Simulation summary

formula, space group, case, measured, theory, remark, result
MgBe2N2, P-3m1, -, -, vdW-DF-cx, -, ΔH_f -1.18 eV atom⁻¹
InGaAs (68.75% In)/In0.1875Al0.8125As0.5625Sb0.4375 grown on In0.6875Ga0.3125As(001), -, -, -, HSE06 + SOC, -, CBO (In0.1875Al0.8125As0.5625Sb0.4375 relative to In0.6875Ga0.3125As) 1.08 eV; VBO (In0.6875Ga0.3125As relative to In0.1875Al0.8125As0.5625Sb0.4375) 0.0159 eV; calculated energy gap of In0.6875Ga0.3125As 0.457 eV; calculated energy gap of In0.1875Al0.8125As0.5625Sb0.4375 1.55 eV
SrN2O6(110)/Sr2Ta2O7(010) interface, -, -, -, r²SCAN+rVV10, -, work of separation (WoS) 0.503 J m⁻²; shortest interfacial contact distance 2.48 Å; interface dipole potential 0.123 eV
Pt(110)/Bi2MgO6(110) interface, -, -, -, r²SCAN+rVV10, -, shortest interfacial contact distance 1.95 Å; interface dipole potential -1.40 eV
ScSi on AlGaAs2(110), -, -, -, r²SCAN with HSE06 band edges, this method failed a lab check: a barrier's change between two contacts on one III–V crystal; this method failed a lab check: a barrier's change between two nitrides or other such compounds on Si or Ge, n-type SBH 0.589 eV; p-type SBH 1.15 eV
Pnma BeAl2O4(101) on Fd-3m Si(100), -, -, -, r²SCAN+rVV10, -, work of separation (WoS) 1.56 J m⁻²; shortest interfacial contact distance 1.69 Å; interface dipole potential -1.48 eV
Sr5Ge3 on a SiGe(100) substrate, -, -, -, r²SCAN with HSE06 band edges, -, n-type SBH 0.277 eV; p-type SBH 0.757 eV
Si(111) on a Mg2Si(111) substrate, -, -, "Mg2Si on Si: Schottky barrier for electrons 0.52 eV (n-type, annealed contact)", r²SCAN+rVV10 with HSE06 band edges, -, VBO (Si relative to Mg2Si) -0.111 eV; CBO (Si relative to Mg2Si) 0.467 eV
NaCl(100) on a BaSrTi2O6(110) [perovskite (100)] substrate, -, -, -, r²SCAN+rVV10 with HSE06 band edges, -, VBO (NaCl relative to BaSrTi2O6) -0.171 eV; CBO (NaCl relative to BaSrTi2O6) 3.21 eV
Pnma LaYO3(110) on 4H SiC(10-10), -, -, -, r²SCAN+rVV10, -, work of separation (WoS) 2.28 J m⁻²; shortest interfacial contact distance 1.62 Å; interface dipole potential -2.03 eV
In(001)/YF3(010) interface, -, -, -, r²SCAN+rVV10, this method failed a lab check: work of separation, work of separation (WoS) 0.260 J m⁻²
MgZr3N, P3m1, -, -, r²SCAN, -, ΔH_f -0.75 eV atom⁻¹
MoO3(100) on a hexagonal MoTe2(0001) substrate, -, -, -, r²SCAN+rVV10 with HSE06 band edges, -, VBO (MoO3 relative to MoTe2) -3.23 eV; CBO (MoO3 relative to MoTe2) -1.23 eV
film of PdAs2(110) on In2O3(110), -, -, -, r²SCAN+rVV10 with HSE06 band edges, this method failed a lab check: a barrier's change between two metals on one substrate, n-type SBH -0.133 eV; p-type SBH 2.74 eV
ScZrTiRu3, P4mm, -, -, r²SCAN, -, average volume per atom 16.0 Å3/atom
PbHfO4, Pnc2, -, -, r²SCAN, -, ΔH_f -2.35 eV atom⁻¹
MgPd11P2, P4/mmm, -, -, r²SCAN, -, K_0 169 GPa
AuBr(001)/CuCrO2(1-102) interface, -, -, -, r²SCAN+rVV10, -, work of separation (WoS) 0.358 J m⁻²; shortest interfacial contact distance 3.08 Å; interface dipole potential -0.227 eV
Zr6Re6AlSi5, P-62m, pH: 5, -, "a Pourbaix diagram (r²SCAN, with tabulated energies of ions and oxides)", -, "energy above the Pourbaix hull at pH = 5 and E = −0.46 V 1.43 eV atom⁻¹; mole fraction of constituent elements other than O and H leached or evolved as gas at −0.46 V, pH 5 0.00 %; volume of O-bearing solid corrosion products normalized to the volume of material consumed (pH 5, −0.46 V) 1.4"
β-Al0.5Ga1.5O3/β-Al0.75In0.25GaO3 on β-Al0.5Ga1.5O3(001), -, -, -, a dielectric-dependent hybrid + SOC, -, CBO (β-Al0.75In0.25GaO3 relative to β-Al0.5Ga1.5O3) 0.0133 eV; calculated energy gap of β-Al0.5Ga1.5O3 5.55 eV; calculated energy gap of β-Al0.75In0.25GaO3 5.58 eV
InGaAs (56.25% In)/InAlAs (62.5% In) grown on InAs(001), -, -, -, HSE06 + SOC, -, CBO (In0.625Al0.375As relative to In0.5625Ga0.4375As) 0.404 eV; VBO (In0.5625Ga0.4375As relative to In0.625Al0.375As) 0.233 eV; calculated energy gap of In0.5625Ga0.4375As 0.208 eV; calculated energy gap of In0.625Al0.375As 0.845 eV
Cmcm CaAg(010) on F-43m BP(110), -, -, -, r²SCAN+rVV10, -, shortest interfacial contact distance 2.67 Å; interface dipole potential -2.33 eV
"LiCl(100)/K2PdCl4(201) interface, fit 2", -, -, -, r²SCAN+rVV10, -, work of separation (WoS) 0.233 J m⁻²; shortest interfacial contact distance 2.49 Å; interface dipole potential 0.426 eV
CeO2(110)/CuAlSe2(110) interface, -, -, -, r²SCAN+rVV10, -, work of separation (WoS) 1.76 J m⁻²; shortest interfacial contact distance 1.75 Å; interface dipole potential -1.90 eV